Simulation summary

Compound, Symmetry, Case, Theory, Remark, Result, lab value
Pt5S3Se7, P3m1, "As substituting for Se (site 6 of 7), 1 in 21", rev-vdW-DF2, -, substitution energy 0.14 eV, -
trigonal Cd1 H2 O2, "P-3m1, trigonal", "2D form, 2 ML", PBEsol+D3(BJ), -, cleavage energy 1.00 J/m², -
TiVO4, Pmn21, -, revTPSS, -, largest spin moment on one atom 0.898 μB, -
trigonal Al2 Cu1, "P-3m1, trigonal", "(10-10) facet, film thickness 7.4 Å", DFT (PBEsol), -, work function 4.15 eV, -
face-centered cubic iridium, -, "(110) facet, film thickness 8.2 Å", PET-MAD-S 1.6 (machine-learned potential), -, surface energy 2.92 J/m², -
ScYAlN3, P3m1, "(11-20) surface, 9.5 Å film", DFT (PBE), -, electron affinity 2.16 eV, -
α-tin, -, "(111) facet, 11.3 Å film with H-terminated surfaces", r2SCAN meta-GGA, -, ionization energy 4.70 eV, -
β-Cu2HgI4, I-42m, "(101) surface, 10.8 Å film", DFT (PBEsol), -, electron affinity 4.18 eV, -
cubic Cs1 F6 K1 Si1, "F-43m, cubic", "(110) facet, film thickness 9.1 Å", DFT-LDA, -, calculated smallest direct gap 6.834 eV, -
Ag1 Al1 Cu1, -, "(100) thin film, roughly 8 Å in thickness, outermost Ag sites occupied by Ir", DFT (PBE), -, mean distance to the nearest neighbour 2.548 Å; height between the outermost atoms 6.567 Å; distance from a replaced site to the nearest atom of the rest of the film 2.479 Å, -
NiSi (nickel monosilicide), -, "(001) thin film, ca. 8 Å thick", r2SCAN meta-GGA, -, work function 4.57 eV, -
beta-brass (CuZn), "Pm-3m, cubic", -, PBE+D3(BJ), doubtful: it includes the strain energy of another functional's geometry, formation energy -0.10 eV per atom, "formation enthalpy = -23.9 kJ/mol, or -0.124 eV/atom"
face-centered cubic zirconium, -, "(001) facet, film thickness 8.9 Å", WC, doubtful: it includes the strain energy of another functional's geometry, surface energy 1.57 J/m², "Zr (α (hcp), P63/mmc): mean surface energy = 1.9 J/m²"
rhombohedral Ge5 N8 Si1, "R-3m, rhombohedral", "Bi_Ge defect (4-fold site), 1 out of 10", AM05, doubtful: it includes the strain energy of another functional's geometry, substitution energy 4.17 eV, -
trigonal Ga3 Pt2, "P-3m1, trigonal", "(0001) facet, film thickness 15.7 Å", DFT (PBE), -, work function 4.25 eV, -
fluorite cadmium fluoride, -, "(111) facet, film thickness 15.9 Å", DFT (PBEsol), -, ionization energy 8.22 eV, "CdF2 (Fm-3m): ionisation energy = 11.7 eV (photoemission threshold, Ar-sputtered and annealed surface, UPS)"
monoclinic Mo2 S7 Se1 W2, "Cm, monoclinic", "neutral V_S defect (site 4 of 7), relative to the pure elements, supercell of 24 atoms", DFT-LDA, doubtful: it includes the strain energy of another functional's geometry, formation energy 3.62 eV, -
orthorhombic Hf1 Si4 Ti1, "F222, orthorhombic", "neutral Ti_Hf defect, supercell size: 36 atoms", DFT (PBEsol), -, mean outward shift of the defect site's first shell of neighbours -0.049 Å; largest shift of a host atom 0.063 Å, -
MoSi2-type Hf₂Cu, "I4/mmm, tetragonal", "Pt_Cu defect, (001)-oriented, in-plane biaxial strain of -0.8%, 1 of 9 sites doped", DFT (PBEsol), -, substitution energy -1.85 eV, -
cubic Cl6 Cs1 Rb1 Sn1, "F-43m, cubic", -, DFT (PBE), doubtful, hole mass (harmonic mean over directions) 2.024 m_e, -
rhombohedral Bi2 Ge1 Te4, "R3m, rhombohedral", -, DFT-LDA, -, hole mass (harmonic mean over directions) 0.188 m_e, -
orthorhombic Ge3 Pd2 Pt4, "Amm2, orthorhombic", -, MS2, doubtful: it includes the strain energy of another functional's geometry, formation energy -0.46 eV per atom, -
L1₁-ordered PtCu, -, "(11-20) facet, film thickness 6.8 Å", DFT (PBE), -, work function 4.67 eV, -
tetragonal Al1 In1 N2, "P-4m2, tetragonal", -, DFT-LDA, doubtful: it includes the strain energy of another functional's geometry, energy of mixing from InN and AlN in the F-43m structure 52.26 meV/atom, -
RuPb2, P42/mnm, "(100) surface, 13.5 Å film", DFT (PBEsol), -, mean distance to the nearest neighbour 2.669 Å; distance between the film's outermost nuclei 11.21 Å; shortest distance between two atoms 2.603 Å, -
orthorhombic Ge2 Hf1 Ti1, "Amm2, orthorhombic", "(010) facet, film thickness 5.7 Å", DFT (PBEsol), -, work function 4.10 eV, -
NbRu2Al, Fm-3m, "(110) surface, 4.4 Å film", DFT (PBEsol), doubtful: it includes the strain energy of another functional's geometry, surface energy 2.67 J/m², -
WRuO4, Cmmm, "(010) surface, 10.3 Å film", PW91, -, surface energy 1.02 J/m², -
wurtzite HgSe, P63mc, -, PET-OMAD-S (machine-learned potential), -, formation energy -0.20 eV per atom, "HgSe (F-43m): formation enthalpy = -46 kJ/mol (298 K, thermochemical tables)"
cubic Ir1 Sn2, "Fm-3m, cubic", "Al_Sn defect, 1 out of 16", MACE-MPA-0 (machine-learned potential), -, substitution energy -0.40 eV, -
monoclinic Al3 N4 Sc1, "Cm, monoclinic", -, PW91, -, calculated band gap 3.71 eV, -
MgTe (magnesium telluride), -, "(11-20) thin film, ca. 9 Å thick", DFT (PBE), -, ionization energy 5.91 eV, -